Calculations on trigonal HfTaNb2N4 in No. 156 (using the TiTaNb2N4 cell parameters) with r2SCAN yield a density of states within about 0.2 eV of the Fermi level of 0.227 states/eV per atom.
Calculations on trigonal ScGe2SbTe5 in No. 156 with LDA yield a volume of 27.2 Å³ per atom.
With PBE, we obtain for AlB2N3 in Imm2 (+1.5% shear strain between [010] and [001]) a mean electron effective mass of 0.41 electron masses.
Calculations on Ge3Sb4 in P63/m with PET-OMat-S (machine-learned potential) yield a lowest optical phonon at the zone centre (negative if imaginary) of 20.77 cm⁻¹.
As measured, unstrained SiO2 (P42/mnm) has an optical gap of 8.75 eV (single crystal, 290 K, optical absorption threshold). With HSE06@PBE, we obtain for α-quartz SiO2 in No. 152 ((0001) biaxial strain, ε∥ = +2.25%, ε⊥ = 0) a theoretical smallest direct gap of 7.858 eV.
Calculations on monoclinic Ag2CuSn in No. 11 ((001) in-plane biaxial strain of +3%) with PBE yield a density of states within about 0.2 eV of the Fermi level of 0.258 states/eV per atom.
With GFN1-xTB (tight binding), we obtain for tetragonal ordered AlP0.8Sb0.2 in No. 82 (remark: without LO-TO splitting) a highest zone-center phonon frequency of 414 cm⁻¹.
With MACE-MPA-0 (machine-learned potential), we obtain for TiVO4 in Pmn21 a volume of 10.6 Å³ per atom.
Calculations on monoclinic ZrSiGeO6 in No. 3 with PBE yield a theoretical smallest direct gap of 4.594 eV.
Calculations on monoclinic Ge11Si in No. 8 with HSE06 yield a theoretical band gap of 0.59 eV.
Calculations on hexagonal ordered InSe0.5S0.5 in No. 187 with r²SCAN+D4 yield a hole mass (harmonic mean over directions) of 0.259 m_e.
When WSe2 (P63/mmc) at ambient pressure is measured, the band gap is 1.2 eV (indirect). With LDA (VWN), we obtain for 2H-WSe2 (at a pressure of 6 GPa) a theoretical band gap of 0.56 eV.
Calculations on hexagonal GaBNAs in No. 187 with PBEsol yield a theoretical band gap of 0.70 eV.
Calculations on hexagonal InAlSe3 in No. 194 (using the YAlSe3 cell parameters) with LDA (remark: doubtful) yield a density of states within about 0.2 eV of the Fermi level of 0.028 states/eV per atom.
When unstrained GdRh3B (cubic perovskite, Pm-3m) is measured, the saturation moment per atom is 1.374 μB (ceramic, 2 K, isothermal magnetisation). With r2SCAN, we obtain for GdRh3B in Pm-3m (-2.4% uniaxial strain along [001]) a net magnetic moment of 1.28 μB per atom.
Calculations on rhombohedral TiMo in No. 166 (at a pressure of 3 GPa) with PBEsol yield a volume of 15.5 Å³ per atom.